DFT results

[PBE+D3(BJ)] ordered Hf₀.₅Zr₀.₅S₂ (#10): theoretical lowest direct band-gap energy E_dir = 0.902 eV
[MS2] CdCl2-type CoCl2 (R-3m), sheet, 1 layer: IP = 6.93 eV
[GFN1-xTB (tight binding)] wurtzite boron monophosphide: average volume per atom = 12.0 A^3/atom [experiment: BP (F-43m): volume 11.68 Å³/atom (diffraction)]
[PBE] (0 1 0)-oriented MnCoP surface (#62), 5.1 Å film: net magnetization = 1.01 Bohr magnetons per atom